Measurements on unstrained MoWS4 (alloy, P63/mmc) find a band gap of 1.4 eV (photoluminescence at ambient conditions). Within LDA, MoWS₄ in P6̄m2, no. 187 ((0001) biaxial strain, ε = +1%) is found to have a calculated band-gap energy of 0.7 eV.
Within GGA-PBEsol, EuZnAlP₂ in P2/m, no. 10 is found to have a calculated band-gap energy of 0.0 eV.
Sn₂GeSi₃N₈ in C2, no. 5 ((001) biaxial strain, ε = +1.6%) was studied in HSE06@PBE, where its calculated band-gap energy equals 2.9 eV.
Measurements on FeSi (B20 (ε), P213) find a band gap of 0.05 eV. FeSi (iron monosilicide) in P6₃/mmc, no. 194 was studied in LAK, where its calculated band-gap energy equals 0.0 eV.
In experiments on InSe (P-6m2), the band gap is 1.31 eV (4 K, near-band-edge photoluminescence peak). epsilon-indium monoselenide in P6̄m2, no. 187 was studied in PBEsol+D3(BJ), where its calculated band-gap energy equals 0.3 eV.
Within LDA, Pb₃S₂Te in I4/mmm, no. 139 (uniaxial strain ∥ [001]: -0.5%) is found to have a calculated band-gap energy of 0.0 eV.
Si₂CGe in Pm, no. 6 (ε = +2.4% along [001], all other strain components zero) was studied in GGA-PBEsol, where its calculated band-gap energy equals 0.0 eV.
Within HSE06@PBE, InGa₃Se₂S₂ in P3m1, no. 156 (uniaxial strain ∥ [112̄0]: +2%) is found to have a calculated band-gap energy of 1.4 eV.